According to DFT-LDA, a 2D sheet of monoclinic SnPb<sub>2</sub>O<sub>3</sub> (P2<sub>1</sub>/m, #11) (1 layer thick) has a computed smallest direct gap of 2.354 eV.

At the HSE06@PBE level, SnGeSeTe (P4mm) (remark: doubtful: the step to a band edge, which was taken from another method's bands, may not hold here) shows a computed smallest direct gap of 0.449 eV.

According to HSE06@PBE, the (11-20) surface of Li3Sb (P63/mmc) (11.4 Å film) has a computed smallest direct gap of 1.174 eV. Experimentally, Li3Sb (Fm-3m) has a smallest direct gap of 3.1 eV (film, optical).

According to HSE06@PBE, monoclinic ordered Ge<sub>0.5</sub>Si<sub>0.5</sub>O<sub>2</sub> (P2<sub>1</sub>, #4) has a computed smallest direct gap of 5.718 eV.

According to rev-vdW-DF2, the (110) surface of TiPtSi (F-43m) (10.4 Å film) has a computed smallest direct gap of 0.148 eV.

According to HSE06 hybrid DFT, a sheet of Bi3SbTe6 (Pm) (2 layers) has a computed smallest direct gap of 0.826 eV.

According to GGA-PBEsol, a (11-20)-oriented surface of trigonal ordered Mg<sub>0.5</sub>Cd<sub>0.5</sub>Te (P3m1, #156) (6.9 Å slab) has a computed smallest direct gap of 2.193 eV.

According to revPBE+D3(BJ), a (11-20)-oriented surface of wurtzite MgO (P6<sub>3</sub>mc, #186) (8.3 Å slab) has a computed smallest direct gap of 3.016 eV. Measurements on bulk MgO (magnesia, Fm-3m) find a band gap of 7.8 eV.

At the PBE0@PBE level, orthorhombic GeS shows a computed smallest direct gap of 2.415 eV. When GeS (Pnma) is measured, the smallest direct gap is 1.7 eV (single crystal, 20 K, photoreflectance).

According to HSE06 hybrid DFT, a 2D sheet of tetradymite-type Sb<sub>2</sub>SeTe<sub>2</sub> (number of layers: 2) has a computed smallest direct gap of 0.661 eV. As measured, bulk Sb2SeTe2 (R-3m) has a band gap of 0.34 eV (296 K, optical transmission).

According to GGA-PBEsol, a (010)-oriented surface of orthorhombic Ag<sub>2</sub>LiBr<sub>3</sub> (Cmmm, #65) (8.4 Å slab) has a computed smallest direct gap of 2.670 eV.

At the HSE06@PBE level, WMoS2Se2 (Cm) shows a computed smallest direct gap of 1.840 eV. In the lab, WMoS2Se2 (alloy, P63/mmc) shows an optical gap of 1.74 eV (nanostructure, UV-Vis absorbance).

At the DFT-LDA level, orthorhombic ordered Sn<sub>0.5</sub>Ge<sub>0.5</sub>N (Ima2, #46) shows a computed smallest direct gap of 1.522 eV.

According to HSE06 hybrid DFT, a (10-10)-oriented surface of trigonal LiSbTe<sub>2</sub> (P-3m1, #164) (7.4 Å slab) has a computed smallest direct gap of 1.561 eV.

According to DFT-LDA, a 2D sheet of rhombohedral Sb<sub>2</sub>Se<sub>3</sub> (number of layers: 2) has a computed smallest direct gap of 0.346 eV. When bulk Sb2Se3 (orthorhombic, Pnma) is measured, the smallest direct gap is 1.17 eV (298 K).

At the GGA-PBEsol level, Li3Cl2I (I4/mmm) shows a computed smallest direct gap of 4.782 eV.

At the PBE0@PBE level, the (100) surface of Li2CN2 (I4/mmm) (5.6 Å film) shows a computed smallest direct gap of 5.173 eV.

At the GGA-PBEsol level, a (010)-oriented surface of orthorhombic Ga<sub>2</sub>AlAs<sub>3</sub> (Cmc2<sub>1</sub>, #36) (10.4 Å slab) shows a computed smallest direct gap of 1.228 eV.

At the revPBE level, the (010) surface of MgLa2TiO6 (P21/c) (5.6 Å film) shows a computed smallest direct gap of 3.482 eV.

At the GGA-PBE level, rutile-type ZrO2 (P42/mnm) shows a computed smallest direct gap of 3.439 eV. Experimentally, ZrO2 (monoclinic, P21/c) has a smallest direct gap of 5.3 eV (electron energy loss spectroscopy).

At the PBE0@PBE level, 3C-SiC shows a computed smallest direct gap of 6.409 eV. As measured, it has a smallest direct gap of 6.0 eV (3C, 298 K).

According to HSE06@PBE, a (010)-oriented surface of orthorhombic MgGeAs<sub>2</sub> (Pna2<sub>1</sub>, #33) (8.4 Å slab) has a computed smallest direct gap of 1.916 eV.

At the HSE06@PBE level, a (001)-oriented slab of HfO<sub>2</sub> (with a thickness of about 8 Å) shows a computed smallest direct gap of 4.803 eV.

According to HSE06@PBE, monoclinic Ga2S3 (Cc) has a computed smallest direct gap of 2.768 eV. In the lab, it shows a band gap of 2.8 eV.